* PbTiBr6 (R3), sheet, 1 layer: LDA cleavage energy Ecl 0.20 J m-2
* tetragonal zirconium oxide sulfide(100) slab (P4/nmm), 3.6 Å thick film: rSCAN ionization potential (IP) 6.75 eV
* ordered In₀.₅Ga₀.₅Se (P3̄m1): LDA volume 26.0 Å³ per atom
* Pd₇Ga₃(010) slab (C2/m), 6.2 Å thick film: r²SCAN work function φ 4.65 eV
* Ga₃NAs₂ (P3m1): GGA-PBEsol volume 18.8 Å³ per atom
* MoSi2-type Ti₂Zn, Cu at the Zn position (Cu_Zn), substitution level 1/9: GGA-PBEsol unit cell dimension a 2.948 Å, lattice constant c 10.75 Å, ⟨dNN⟩ (dopant site, 12-fold coordination) 2.784 Å, lattice volume change on a per-atom basis -0.593 %
* CuAu-ordered In₀.₅Al₀.₅As (P4̄m2), -2.4% biaxial strain in the (001) plane: GGA-PBE computed largest Eg near the Fermi energy 0.761 eV, computed HOMO-LUMO gap 0.761 eV
* chalcopyrite-type CuPN₂(110) slab, 9.3 Å thick film: LDA ionization potential (IP) 5.99 eV
* zincblende zinc(II) sulfide (F4̄3m): GGA-PBEsol volume 19.2 Å³ per atom [observed: volume 19.84 Å³/atom (diffraction)]
* LaYTa₂O₈ (C2), neutral Cu at an interstitial site (Cuᵢ), 24-atom supercell: mBJ cell spin magnetic moment 1 Bohr magnetons, largest local magnetic moment (spin contribution) 0.121 Bohr magnetons
* Ti₄Pt₃NiSi₈ (Pm), neutral vacant Si site (Va_Si) (next to 4 Pt and 2 Ti), 32-atom supercell: GGA-PBE average outward movement of the atoms coordinating the defect site 0.033 Å, maximum host-atom displacement 0.395 Å
* La₂Zn₆PbSi₃ (P6̄m2): r²SCAN density ρ 6.792 g/cc, mean nearest-neighbour (NN) spacing 2.693 Å, unit cell dimension a 5.691 Å, lattice constant c 8.382 Å, average distance from Si to its 6 nearest neighbors 2.615 Å, average distance from Pb to its 6 nearest neighbors 2.813 Å